Simulation summary

Formula & Space group & System & measured & Theory & Remark & Volume per atom [Å^3/atom] \\
\hline
alpha-Sr$_2$VO$_4$ & - & - & volume 13.22 Å³/atom (diffraction) & DFT (r2SCAN) & - & 13.1 \\
ScCu$_3$In$_2$O$_6$ & C2/m & uniaxially strained by -1.5% along [100] & - & DFT-PBE & - & 13.9 \\
GeSi$_3$ & Pmn2$_1$ & under biaxial strain of -1.5% in the (001) plane & - & DFT-PBEsol & - & 20.3 \\
Si2CGe & Pmm2 & - & - & rev-vdW-DF2 & - & 15.8 \\
magnesium telluride & F$\bar{4}$3m & - & MgTe (P63mc): volume 33.00 Å³/atom (diffraction) & PBE+D3 & - & 33.7 \\
simple cubic Bi & Pm-3m & - & Bi (R-3m): volume 35.38 Å³/atom (diffraction) & PBE+D4 & - & 34.2 \\
CaSrZr$_2$O$_6$ & Amm2 & - & - & DFT-PBEsol & - & 14.1 \\
TaMnZn & Ama2 & - & - & RPBE & - & 14.4 \\
Ti$_5$RuAlC$_3$ & R3m & uniaxially strained by +1% along [0001] & - & DFT (LDA) & - & 12.2 \\
paraelectric lithium niobate & - & under biaxial strain of +1.5% in the (11$\bar{2}$0) plane & unstrained LiNbO3 (R-3c): volume 10.29 Å³/atom (diffraction) & DFT-PBE & - & 11.1 \\
Bi$_4$O$_3$Te$_3$ & C2 & - & - & PBE+D3(BJ) & - & 26.0 \\
Si$_7$Ge$_3$Sn$_4$ & Imm2 & uniaxially strained by +1% along [010] & - & DFT (r2SCAN) & - & 24.6 \\
InBPSb & P3m1 & - & - & PET-MAD-S 1.6 (machine-learned potential) & - & 21.7 \\
BaSr$_2$Nb$_3$O$_9$ & P4/mmm & - & - & SevenNet-0 (machine-learned potential) & - & 13.9 \\
HfZr$_2$Se$_6$ & Immm & - & - & MACE-MPA-0 (machine-learned potential) & doubtful: it relaxed to a cell whose proportions differ from the given one's by over 8% & 23.2 \\
SbNbS$_4$ & Cmmm & - & - & DFT-PBE & - & 23.9 \\